Simulation summary

According to DFT (PBEsol), Mo substituting for Ti in TiNbH4 in R-3m (1 in 4) has a near-Fermi-level density of states (DOS, window half-width ≈ 0.4 eV) of 0.365 states/eV per atom.
At the DFT (PBEsol) level, neutral O in an interstitial position (O(i)) in Ag5CuSn2 in Pmm2 (32 atoms/cell) shows a near-Fermi-level density of states (DOS, window half-width ≈ 0.4 eV) of 0.272 states/eV per atom.
At the rev-vdW-DF2 level, an As dopant on a Ge site (As(Ge)) (site 3 of 3) in Si2CGe in P1 (substitution level 1/6) shows a near-Fermi-level density of states (DOS, window half-width ≈ 0.4 eV) of 0.222 states/eV per atom.
According to r2SCAN+rVV10, TaWMo2P4 in Pmm2 (at a (001) biaxial strain of -0.8%, indices referred to the ordered structure's axes) has a near-Fermi-level density of states (DOS, window half-width ≈ 0.4 eV) of 0.352 states/eV per atom.
According to DFT (PBEsol), a substitutional Sn impurity (Sn(Ge)) (site 1 of 2) in R8 Ge in R-3 (3.12% Sn doping) has a near-Fermi-level density of states (DOS, window half-width ≈ 0.4 eV) of 0.163 states/eV per atom.
According to DFT (PBEsol), Si3C in Imm2 has a near-Fermi-level density of states (DOS, window half-width ≈ 0.4 eV) of 0.154 states/eV per atom.
At the DFT (PBE) level, a neutral missing Pt atom (v(Pt)) (next to 8 Pt and 4 Zr) in CaZrPt6 in P4/mmm (32 atoms/cell) (remark: doubtful) shows a near-Fermi-level density of states (DOS, window half-width ≈ 0.4 eV) of 0.613 states/eV per atom.
At the WC level, HfZrMo2W2 in Imm2 shows a near-Fermi-level density of states (DOS, window half-width ≈ 0.4 eV) of 0.542 states/eV per atom.
At the r2SCAN+rVV10 level, a neutral Sn antisite on the Te site (Sn(Te)) in Sn2S2SeTe in P3m1 (-0.75% biaxial strain in the (0001) plane of the ordered structure, 24-atom supercell) shows a near-Fermi-level density of states (DOS, window half-width ≈ 0.4 eV) of 0.298 states/eV per atom.
At the rev-vdW-DF2 level, a Te dopant on a Br site (Te(Br)) in TiOBr in Pmmn (25% Te doping) shows a near-Fermi-level density of states (DOS, window half-width ≈ 0.4 eV) of 0.649 states/eV per atom.
According to DFT (r2SCAN), a neutral P antisite on the As site (P(As)) in CaFe2PAs in I4mm (25 atoms/cell) has a near-Fermi-level density of states (DOS, window half-width ≈ 0.4 eV) of 0.476 states/eV per atom.
According to PBE+D3(BJ), a neutral Se interstitial in TaWS2Se2 in P-6m2 (24-atom cell) has a near-Fermi-level density of states (DOS, window half-width ≈ 0.4 eV) of 0.152 states/eV per atom.
At the DFT (PBEsol) level, PdPt2Co3O6 in C2/m (remark: doubtful) shows a near-Fermi-level density of states (DOS, window half-width ≈ 0.4 eV) of 0.270 states/eV per atom.
At the MS2 level, a Se dopant on a P site (Se(P)) (8-fold site) in monoclinic WP2 (substitution level 1/24) shows a near-Fermi-level density of states (DOS, window half-width ≈ 0.4 eV) of 0.315 states/eV per atom.
According to DFT (PBEsol), Pt2CuAl in P4/mmm has a near-Fermi-level density of states (DOS, window half-width ≈ 0.4 eV) of 0.218 states/eV per atom.
At the DFT (r2SCAN) level, In substituting for Sn (site 2 of 2) in SnGe2 in P3m1 (1 in 8) shows a near-Fermi-level density of states (DOS, window half-width ≈ 0.4 eV) of 0.119 states/eV per atom.
According to DFT (r2SCAN), HfW3O8 in Pmmm has a near-Fermi-level density of states (DOS, window half-width ≈ 0.4 eV) of 0.441 states/eV per atom.
According to DFT (r2SCAN), a neutral missing S atom (v(S)) (next to 3 Sn) in TiSn3S4Te4 in R3m (24 atoms/cell) has a near-Fermi-level density of states (DOS, window half-width ≈ 0.4 eV) of 0.456 states/eV per atom.
At the rev-vdW-DF2 level, Si substituting for C in Sn5C3 in P-43m (16.7% Si) shows a near-Fermi-level density of states (DOS, window half-width ≈ 0.4 eV) of 0.264 states/eV per atom.
At the RPBE level, Mo substituting for Pd in PdTe2 in P-3m1 (under -1% of biaxial strain in the (0001) plane, 16.7% Mo) shows a near-Fermi-level density of states (DOS, window half-width ≈ 0.4 eV) of 0.543 states/eV per atom.
At the DFT (PBEsol) level, a neutral As antisite on the Sb site (As(Sb)) in SbAs4 in C2/m (30 atoms/cell) shows a near-Fermi-level density of states (DOS, window half-width ≈ 0.4 eV) of 0.144 states/eV per atom.
According to DFT-LDA, neutral Li in an interstitial position (Li(i)) in SnGe3 in P-4m2 (32 atoms/cell) has a near-Fermi-level density of states (DOS, window half-width ≈ 0.4 eV) of 0.136 states/eV per atom.
According to DFT (PBEsol), a Ta dopant on a Zr site (Ta(Zr)) in ZrAl3 in C2/m (substitution level 1/8) has a near-Fermi-level density of states (DOS, window half-width ≈ 0.4 eV) of 0.283 states/eV per atom.
At the DFT (PBEsol) level, TiAl2 in I41/amd shows a near-Fermi-level density of states (DOS, window half-width ≈ 0.4 eV) of 0.454 states/eV per atom.
According to DFT-LDA, ScGaAl2As4 in I4/mmm (remark: doubtful) has a near-Fermi-level density of states (DOS, window half-width ≈ 0.4 eV) of 0.387 states/eV per atom.
At the DFT (PBEsol) level, a neutral In vacancy in InGaTe2 in P4/mmm (32-atom cell) shows a near-Fermi-level density of states (DOS, window half-width ≈ 0.4 eV) of 0.399 states/eV per atom.
At the BLYP level, a neutral missing Ti atom (v(Ti)) (site 2 of 2) in NbTi3O8 in Cmmm (24 atoms/cell) shows a near-Fermi-level density of states (DOS, window half-width ≈ 0.4 eV) of 0.366 states/eV per atom.
At the TPSS level, a neutral Ca antisite on the In site (Ca(In)) in CaIn2 in P63/mmc (36 atoms/cell) shows a near-Fermi-level density of states (DOS, window half-width ≈ 0.4 eV) of 0.256 states/eV per atom.
At the DFT (r2SCAN) level, K substituting for Sr in Sr2TiNbO6 in I4/m (1 in 6) shows a near-Fermi-level density of states (DOS, window half-width ≈ 0.4 eV) of 0.188 states/eV per atom.
According to DFT (r2SCAN), Ti4SSe7 in Pm has a near-Fermi-level density of states (DOS, window half-width ≈ 0.4 eV) of 0.259 states/eV per atom.
When unstrained LaMn2Si2 (I4/mmm) is measured, the ordered moment is 2.74 μB (for Mn, 4.2 K, neutron powder diffraction). According to DFT (PBEsol), LaMn2Si2 in I4/mmm ((001) biaxial strain, ε∥ = -1.5%) has a near-Fermi-level density of states (DOS, window half-width ≈ 0.4 eV) of 0.673 states/eV per atom, a DOS spin polarization near EF of -11.11 % and a maximum site-projected spin moment of 1.778 μ_B.
According to r2SCAN+rVV10, a Pb dopant on a Ti site (Pb(Ti)) (site 2 of 2) in ZrTi4N5 in C2/m (substitution level 1/12) has a near-Fermi-level density of states (DOS, window half-width ≈ 0.4 eV) of 0.383 states/eV per atom.